How well do first-principles methods describe monoclinic Gd2O3?

Debye temperature. Calculations give 372 K with r2SCAN. Experiment gives 362 K (polycrystal, from elastic constants, sonic resonance).

Density. Calculations give 8.32 g/cm³ with r2SCAN, 8.41 g/cm³ with r2SCAN+rVV10, 8.18 g/cm³ with PBE, 8.31 g/cm³ with HSE06 and 8.505 g/cm³ with PBEsol. Experiment gives 8.298 g/cm³ (monoclinic) and 8220 kg/m³, or 8.22 g/cm³ (monoclinic).

Band gap. Calculations give 2.99 eV with PBE, 5.29 eV with HSE06, 2.85 eV with PBEsol+SOC, 3.99 eV with r2SCAN, 4.05 eV with r2SCAN+rVV10 and 2.89 eV with PBEsol. Experiment gives 5.1 eV (optical gap, roughly, at an unstated temperature, by electron energy-loss spectroscopy, on a thinned polycrystal).